Cr7Se8 (C2/m): calculated and measured properties

### Volume
| source | value | notes |
|---|---|---|
| DFT-PBE | 18.8 Å³/atom | calculated |
| DFT-r2SCAN | 19.64 Å³/atom | calculated |
| MACE-MPA-0 (machine-learned potential) | 19.46 Å³/atom | calculated |
| DFT-PBEsol | 17.53 Å³/atom | calculated |
| lab | 18.64 Å³/atom | diffraction |

### Density
| source | value | notes |
|---|---|---|
| DFT-PBEsol | 6.29 g/cm³ | calculated |
| DFT-r2SCAN | 5.61 g/cm³ | calculated |
| DFT-PBE | 5.86 g/cm³ | calculated |
| lab | 5.91 g/cm³ | monoclinic, X-ray density, X-ray diffraction |